[HSEsol] Ga2Al2PAs3 in Pmm2, orthorhombic, neutral hydrogen at an interstitial site, 32 atoms per supercell (remark: doubtful): cell spin magnetic moment = 0.500 μ_B, largest on-site spin moment = 0.048 μ_B
[DFT-PBEsol] InGa4Al2As7 in R3m, rhombohedral, neutral vacant gallium site (site 3 of 4), 42-atom supercell, elemental reference states (remark: doubtful): formation energy E_f = 3.21 eV
[DFT-PBEsol] L21 NbRu2Al, lithium atom occupying an aluminum lattice site, 1 out of 8: DOS within ~0.4 eV of EF = 0.378 states/eV per atom
[DFT-PBEsol] MgCd2Se3 in C2: ΔHf = -0.70 eV/atom
[DFT-PBEsol] beta-AgGaO2: cell volume per atom = 13.4 Å³/atom; vs experimental value: volume 13.59 Å³/atom (293 K, diffraction)
[DFT-r2SCAN] Mg4ZnGa, (110) thin film, approximately 12 Å thick, with Al on the outermost Ga sites: DOS within ~0.2 eV of EF = 0.406 states/eV per atom
[DFT-r2SCAN] Sn4Ge4SeSTe6 in P-1, triclinic: cell volume per atom = 28.2 Å³/atom
[r2SCAN+SOC] NbVMo2B4 in Amm2, Ga substituting for B (site 1 of 3), 1 in 12: DOS within ~0.4 eV of EF = 0.419 states/eV per atom
[AM05] NbRhPtPd in I-4m2, tetragonal, neutral niobium-on-palladium antisite, 32 atoms per supercell: DOS within ~0.4 eV of EF = 0.650 states/eV per atom
[SevenNet-l3i5 (machine-learned potential)] CrCuAl2 in P4/mmm, Ti substituting for Cr, 1 in 8 (remark: doubtful: it relaxed to a cell whose proportions differ from the given one's by over 8%): substitution energy = -0.60 eV
[DFT-r2SCAN] La8P3NS3 in R-3m, rhombohedral, tellurium atom occupying a phosphorus lattice site, 1 out of 6: substitution energy = 0.49 eV
[TASK] TaFe2Pt in I-4m2, tetragonal: DOS within ~0.2 eV of EF = 0.600 states/eV per atom, average Fermi velocity = 3.694 10⁵ m/s, spin polarisation of the electronic states near the Fermi level = -53.46 %, largest on-site spin moment = 2.666 μ_B